Computed values

Mg₂NiO₄ in Cmmm, No. 65 by r2SCAN meta-GGA → atomic volume 9.9 Å3/atom
Sc₃CoAl₃Sn₂ in P6̄2m, No. 189 by r2SCAN meta-GGA → atomic volume 19.0 Å3/atom
CaYAuSn in F4̄3m, No. 216 by GGA-PBEsol → atomic volume 24.5 Å3/atom
Mo3CP in Cmcm by r²SCAN+D3(BJ)-ATM → atomic volume 12.7 Å3/atom
Rb₃Li₂I₅ in Immm, No. 71 by PET-OMAD-S (machine-learned potential) → atomic volume 36.8 Å3/atom
Cd₅STe₄ in R3m, No. 160 by SevenNet-0 (machine-learned potential) → atomic volume 34.3 Å3/atom
NbPtAu in Cmcm, No. 63 by r2SCAN meta-GGA → atomic volume 16.5 Å3/atom
VSn₂S₄Se₂ in C2/m, No. 12 by r²SCAN+D3(BJ) → atomic volume 22.6 Å3/atom
BaSb₂P in C2/m, No. 12 by SOGGA11 (remark: doubtful: it relaxed to a cell whose proportions differ from the given one's by over 8%) → atomic volume 32.0 Å3/atom
CaLa₂Zn in Immm, No. 71 by r2SCAN meta-GGA → atomic volume 31.5 Å3/atom
MgZrNi₂ in Amm2, No. 38 by r²SCAN+rVV10 → atomic volume 15.7 Å3/atom
LaH₂I in P3̄m1, No. 164 by r²SCAN+D3(BJ)+SOC → atomic volume 20.8 Å3/atom
Sm₂Mo₂C₃ in C2/m, No. 12 by PET-OMat-S (machine-learned potential) → atomic volume 15.7 Å3/atom
MgZn₃S₂TeSe in Pm, No. 6 by WC → atomic volume 22.8 Å3/atom
Ga13N2 in R-3m by GGA-PBEsol → atomic volume 19.1 Å3/atom
GaO in Immm, No. 71 by HSE06 hybrid DFT → atomic volume 13.5 Å3/atom
CuBi in Pmma, No. 51 by r²SCAN+D3(BJ) → atomic volume 21.4 Å3/atom
Sn₃SiO₈ in P4̄m2, No. 115 by HSE06 hybrid DFT → atomic volume 25.1 Å3/atom
Nb₂V₃W₃ in Cmmm, No. 65 by HISS → atomic volume 15.3 Å3/atom
Y₂Pt₂GaSn₂ in P1, No. 1 by PET-MAD-S 1.6 (machine-learned potential) → atomic volume 21.2 Å3/atom
IrIn₂O₆ in Pnnm, No. 58 by r²SCAN+D3(BJ) → atomic volume 13.0 Å3/atom
YCd₃ in Immm, No. 71 by PET-OMat-S (machine-learned potential) → atomic volume 23.3 Å3/atom; vs observed: YCd3 (Fm-3m): volume = 25.45 Å³/atom (diffraction)
TiCu₅ in F4̄3m, No. 216 by HSE06 hybrid DFT → atomic volume 12.9 Å3/atom
AlBNSb in P3m1, No. 156 by vdW-DF3-opt2 → atomic volume 14.6 Å3/atom
RhAsS in Pmn2₁, No. 31 by r²SCAN+SOC → atomic volume 16.8 Å3/atom
Sc₂Ni₃Zn in P6₃/mmc, No. 194 by GGA-PBEsol → atomic volume 13.8 Å3/atom
Au2HgSiSTe2Se in Cm by PET-OMat-S (machine-learned potential) → atomic volume 28.9 Å3/atom
CoPt₃Al₄ in R3, No. 146 by EAM (force field) → atomic volume 14.8 Å3/atom
BaScAuS3 in P21/m by GGA-PBEsol → atomic volume 22.2 Å3/atom
Mo₄RuRh₇Co₄ in Fmm2, No. 42 by HSE06 hybrid DFT → atomic volume 12.9 Å3/atom
Ag₈Al in I4/mmm, No. 139 by MACE-MPA-0 (machine-learned potential) → atomic volume 17.7 Å3/atom
Hf₂NiZnN in P4/nmm, No. 129 by r2SCAN meta-GGA → atomic volume 13.8 Å3/atom